Computed values

monoclinic LaAu3Si2 (space group No. 12) | r²SCAN | atomic volume: 19.7 Å³/atom
orthorhombic Ba2YCu2CoO7 (space group No. 47) | r²SCAN | atomic volume: 13.4 Å³/atom
rhombohedral PbBi2Se4 (space group No. 166) | HSE06+D3 | atomic volume: 27.5 Å³/atom
monoclinic Ba3Ca2Si2N6 (space group No. 15) | HSE | atomic volume: 17.1 Å³/atom
monoclinic CsSb5S8 (space group No. 8) | r²SCAN+rVV10 | atomic volume: 27.4 Å³/atom
In2Ga3As3S3 (space group Pmm2) | HSE | atomic volume: 25.2 Å³/atom
La3Rh4Ge4 (space group Immm) | GGA-PBEsol | atomic volume: 19.9 Å³/atom
orthorhombic CuInSnS4 (space group No. 74) | r²SCAN | atomic volume: 20.8 Å³/atom
TaFe4Ir (space group P3m1) | r²SCAN | atomic volume: 13.3 Å³/atom
tetragonal HfCu2 (space group No. 139) | r²SCAN | atomic volume: 14.8 Å³/atom
dysprosium gallium garnet (Dy3Ga5O12) | r²SCAN | atomic volume: 11.5 Å³/atom [lab value: volume = 11.65 Å³/atom (300 K, diffraction)]
tetragonal Hf2ZrSb (space group No. 131) | r²SCAN | atomic volume: 21.6 Å³/atom
chalcopyrite-type ZnSiP2 | r²SCAN | atomic volume: 18.9 Å³/atom
α-V2O5 (space group Pmmn) | r²SCAN+U | atomic volume: 12.8 Å³/atom [lab value: volume = 12.80 Å³/atom (292 K, diffraction)]
orthorhombic YNiGa (space group No. 62) | r²SCAN+rVV10 | atomic volume: 17.6 Å³/atom
tetragonal NaLaNb4O12 (space group No. 139) | r²SCAN+rVV10 | atomic volume: 13.5 Å³/atom